Simulation summary

In the lab, Si3N4 (P63/m) at ambient pressure shows a volume of 10.39 Å³/atom (150 K, diffraction). When Si₃N₄ [#176] (at 20 GPa, started as P63/m) is calculated with PBEsol+D3(BJ), the volume per atom is 9.6 Å³ per atom. When Dy3Ni7Ge4 [Pnnm] is calculated with DFT-PBE, the volume per atom is 15.5 Å³ per atom. When Ge₂Si [#44] is calculated with DFT-r2SCAN, the volume per atom is 21.9 Å³ per atom. We ran PET-OMAD-S+D3(BJ) (machine-learned potential) on Mo2SSe2Te [Cm] and found that its volume per atom is 19.1 Å³ per atom. In the lab, WO3 (P21/c) shows a volume of 13.24 Å³/atom (diffraction). We ran LAK on WO3 [Pm-3m] and found that its volume per atom is 13.9 Å³ per atom. We ran PET-OMAD-S (machine-learned potential) on C15b SnCu₄Mg (-0.75% uniaxial strain along [110]) and found that its volume per atom is 14.0 Å³ per atom. When TiSi [#65] (-2% uniaxial strain along [100]) is calculated with DFT-PBEsol, the volume per atom is 14.0 Å³ per atom. When ordered TlCl₀.₅Br₀.₅ [#38] is calculated with PET-MAD-S 1.6 (machine-learned potential), the volume per atom is 32.8 Å³ per atom. We ran DFT-PBE on ordered Ga₀.₄In₀.₂Al₀.₄N [#160] (-1% biaxial strain in the (0001) plane) and found that its volume per atom is 9.8 Å³ per atom. When TiNbCN [#8] is calculated with MACE-MPA-0 (machine-learned potential), the volume per atom is 10.4 Å³ per atom. We ran DFT-PBE on LiAgO [#194] and found that its volume per atom is 11.7 Å³ per atom. We ran rev-vdW-DF2 on Sn₂AsI [#26] (-1.6% uniaxial strain along [001]) and found that its volume per atom is 31.4 Å³ per atom. We ran DFT-PBEsol on NiHf₃ [#194] (at 5 GPa) and found that its volume per atom is 17.7 Å³ per atom. When HfLaNO₂ [#51] is calculated with DFT-PBE, the volume per atom is 14.3 Å³ per atom. We ran vdW-DF-C09 on SnTiSr₂O₆ [#123] (at 2 GPa) and found that its volume per atom is 12.6 Å³ per atom. We ran DFT-PBE on Sn₂ZrPb₃O₉ [#38] and found that its volume per atom is 14.9 Å³ per atom. When SnSiWO₆ [#146] is calculated with PET-OMat-S (machine-learned potential), the volume per atom is 13.5 Å³ per atom. We ran DFT-PBEsol on PtNiPd₂Ge₄ [#6] (+3% biaxial strain in the (100) plane) and found that its volume per atom is 15.7 Å³ per atom. When Sr3HfMn2O9 [P4/mmm] is calculated with DFT-PBEsol (remark: not the ground state), the volume per atom is 11.9 Å³ per atom. When Bi₂PdPtY₂ [#160] is calculated with DFT-PBEsol, the volume per atom is 24.4 Å³ per atom. When Pb4FeRuTa2O12 [I4/mmm] (-1% uniaxial strain along [100]) is calculated with DFT-PBEsol, the volume per atom is 12.7 Å³ per atom. We ran MACE-MPA-0 (machine-learned potential) on SiGe [I-4m2] and found that its volume per atom is 17.3 Å³ per atom. We ran DFT-PBEsol on Nb₆CP₅ [#10] and found that its volume per atom is 15.1 Å³ per atom. When AuPt [#166] is calculated with RPBE, the volume per atom is 17.1 Å³ per atom. We ran DFT-PBE on Ni₃LuSi₇ [#167] and found that its volume per atom is 13.8 Å³ per atom. When Ag₅Sc₅Gd₄Ge₈ [#71] is calculated with PBE+U, the volume per atom is 21.0 Å³ per atom. When ZnPtNbY [#6] (-1% biaxial strain in the (001) plane) is calculated with DFT-PBE, the volume per atom is 19.4 Å³ per atom. When NbZrBa₂O₆ [#123] (-1.6% biaxial strain in the (100) plane) is calculated with DFT-PBEsol, the volume per atom is 13.7 Å³ per atom. When NiTiZrSi₃ [#38] is calculated with PET-OMat-S (machine-learned potential), the volume per atom is 15.1 Å³ per atom. When unstrained NbO2 (I41/a) is measured, the volume is 11.59 Å³/atom (diffraction). We ran WC on NbO₂ [#12] (+2.4% biaxial strain in the (100) plane) and found that its volume per atom is 13.4 Å³ per atom. When Co4GeSi3 [R3] is calculated with GFN1-xTB (tight binding), the volume per atom is 11.6 Å³ per atom. We ran DFT-PBE on Rh₂Ir [#164] and found that its volume per atom is 14.2 Å³ per atom.